Calculated properties

Q: What does PET-OMAD-S (machine-learned potential) give for Cd4HgSTe4 (R3m)?
A: The K_0 is 43 GPa.

Experiment gives unstrained RuB2 (Pmmn) an electron–phonon coupling constant of 0.45 (polycrystal, by McMillan's formula, McMillan formula).
Q: What does DFT (r2SCAN) give for RuB2 (Pmmn) (+0.5% biaxial strain in the (010) plane)?
A: The electron-phonon coupling constant λ is 0.410 and the electron mean free path λ (300 K) is 8.245 nm.

Task: estimate the DFT (r2SCAN) result for alpha-MoB2 (P6/mmm).
Answer: mean density of states in a window of roughly ±0.2 eV centred on E_F 0.479 states/eV per atom and avg. Fermi velocity v_F 6.576 10⁵ m/s

Q: What does hybrid DFT (HSE06) give for SrAg2GeSi (I4mm)?
A: The computed bandgap energy is 0.00 eV.

Task: estimate the DFT (r2SCAN) result for TaRh2B4 (Immm) (+0.75% [001] uniaxial strain).
Answer: largest B–ligand distance in the first coordination shell 1.846 Å and average transverse strain -0.218 %

Q: What does B3PW91 give for AgSbTe (C2/c)?
A: The computed bandgap energy is 1.09 eV.

Task: estimate the hybrid DFT (HSE06) result for dimolybdenum nitride (R-3m) (external pressure of 2 GPa).
Answer: mean density of states in a window of roughly ±0.2 eV centred on E_F 0.385 states/eV per atom and avg. Fermi velocity v_F 5.015 10⁵ m/s

Q: What does SCAN+rVV10 give for Sb2SnSe5 (P1) (remark: doubtful)?
A: The m_h* (harmonic average over directions) is 1.044 m_e.

Task: estimate the DFT (PBEsol) result for MgZrIrGa (F-43m).
Answer: m_h* (harmonic average over directions) 0.538 m_e, isotropic shear modulus μ (Hill approximation) 52.78 GPa, aggregate Young's modulus Y (VRH) 141.9 GPa, C11 177.7 GPa and C12 138.4 GPa

Task: estimate the r2SCAN+rVV10 result for Al4Si4Te3S (Pm).
Answer: avg. distance from Te to its 3 NNs 2.638 Å and avg. distance from S to its 3 NNs 2.368 Å

Task: estimate the hybrid DFT (HSE06) result for In2Ga4NP4As (P1).
Answer: formation energy -0.35 eV atom⁻¹

In the lab, unstrained CaSi (Cmcm) shows a resistivity of 282 μΩ cm (polycrystal, 273 K).
Task: estimate the DFT (r2SCAN) result for CrB-type calcium monosilicide (ε = -3% along [100], all other strain components zero).
Answer: electron-phonon resistivity at 300 K 29.5 uOhm cm

Q: What does DFT (PBEsol) give for BaSrMo2O8 (I-4m2)?
A: The electron effective mass is 1.13 m_e.

Q: What does SCAN+rVV10 give for CsBe4As3 (P4/mmm)?
A: The formation energy is -0.34 eV atom⁻¹.

Q: What does hybrid DFT (HSE06) give for CuAgMnSnSe4 (I-4)?
A: The largest atomic spin magnetic moment is 4.528 μB.

Task: estimate the PET-MAD-S 1.6 (machine-learned potential) result for Cs2Mg2PBi (P4mm).
Answer: C44 12.68 GPa, Poisson's ratio (Hill) 0.180, longitudinal sound speed in the polycrystalline material 2.910 km s⁻¹, shear sound speed (polycrystalline) 1.818 km s⁻¹ and elastic-constant Debye temperature T_D 185.5 K

Task: estimate the hybrid DFT (HSE06) result for SrBa3S4 (P4/mmm).
Answer: volume per atom 31.6 Å^3/atom

Task: estimate the DFT (r2SCAN) result for Li2Be2PAs (P-6m2).
Answer: m_h* (harmonic average over directions) 0.374 m_e

Task: estimate the MACE-MPA-0 (machine-learned potential) result for Zn2TeSe (Cm) (+0.8% (001) biaxial strain).
Answer: strain energy 0.349 meV per atom and average of the two in-plane principal stresses (tension taken as positive) 0.222 GPa

Task: estimate the r2SCAN+rVV10 result for MgYCu2Ga2 (P-3m1) (in the MgYIr2Ga2 lattice).
Answer: computed bandgap energy 0.00 eV

Q: What does M08-SO give for Sr2Bi2O7 (Imma) (+1% (010) biaxial strain)?
A: The computed bandgap energy is 4.03 eV.

Q: What does hybrid DFT (HSE06) give for Sc2SbTe (P4/mmm)?
A: The mean density of states in a window of roughly ±0.2 eV centred on E_F is 0.372 states/eV per atom, the avg. Fermi velocity v_F is 6.796 10⁵ m/s, the isotropic shear modulus μ (Hill approximation) is 42.85 GPa, the aggregate Young's modulus Y (VRH) is 107.3 GPa, the C11 is 124.4 GPa and the C12 is 67.85 GPa.

Task: estimate the DFT (PBEsol) result for LaBiScAlO6 (R3) (remark: without LO-TO splitting).
Answer: highest-frequency Γ mode without LO–TO splitting 705 cm-1

In experiments on RbSrCO3F (P-6m2), the volume is 16.65 Å³/atom (293 K, diffraction).
Q: What does DFT (LDA) give for RbSrCO3F (P-6m2)?
A: The volume per atom is 15.5 Å^3/atom.